Simulation summary

InNbO4 (P-1)
functional: r²SCAN
energy of formation: -2.45 eV/atom

MgZrNi (P-62m, No. 189)
functional: r²SCAN
energy of formation: -0.19 eV/atom

CaAgAs (P63mc, No. 186)
functional: HSE06
remark: doubtful: it includes the strain energy of another functional's geometry
energy of formation: -0.83 eV/atom

YB12 (Fm-3m, No. 225)
functional: RPA@r2SCAN
energy of formation: -0.26 eV/atom

In4Pb (P-3m1)
functional: MACE-MPA-0 (machine-learned potential)
energy of formation: 0.01 eV/atom
experimental value: In0.8Pb0.2 (alloy, I4/mmm): formation enthalpy 0.7949 kJ/mol, or 0.008239 eV/atom (315 K, liquid tin solution calorimetry)

Mn2Zr2CSi2 (I4/mmm, No. 139)
functional: SevenNet-l3i5 (machine-learned potential)
energy of formation: -0.69 eV/atom

LuCoGa5 (P4/mmm, No. 123)
functional: PBEsol
energy of formation: -0.49 eV/atom

CuBSeS (P-4, No. 81)
functional: SCAN+rVV10
remark: doubtful: it includes the strain energy of another functional's geometry
energy of formation: -0.33 eV/atom

Zr3TiSb2As2 (P-3m1, No. 164), ordering with P3m1 symmetry, 5% of pairs unlike
functional: HSE06
remark: doubtful: it includes the strain energy of another functional's geometry
energy of formation: -1.08 eV/atom

ordered MgS0.8Te0.2 (I-4, No. 82)
functional: MACE-MPA-0 (machine-learned potential)
energy of formation: -1.29 eV/atom

TaMo4S6Se4 (P3m1, No. 156)
functional: rev-vdW-DF2
energy of formation: -0.71 eV/atom

Ru2AlB2 (Cmmm, No. 65)
functional: LDA
remark: doubtful: it includes the strain energy of another functional's geometry
energy of formation: -0.39 eV/atom